Calculated properties

[rigid-ion Morse (force field)] rhombohedral barium titanate, ε_[0001] = +1.6%, uniaxial (remark: doubtful): volume = 13.0 Å³/atom; vs experiment: unstrained BaTiO3 (R3m): volume 12.84 Å³/atom (diffraction)
[PET-OMAD-S+D3(BJ) (machine-learned potential)] Mo4SSe5Te2 (Pm, #6): volume = 19.4 Å³/atom
[DFT (PBEsol)] Cr3MoO12 (I4mm): volume = 14.2 Å³/atom
[DFT (PBEsol)] Zn3SSe2 (P3m1, #156), ε_[1-100] = +1%, uniaxial: volume = 21.4 Å³/atom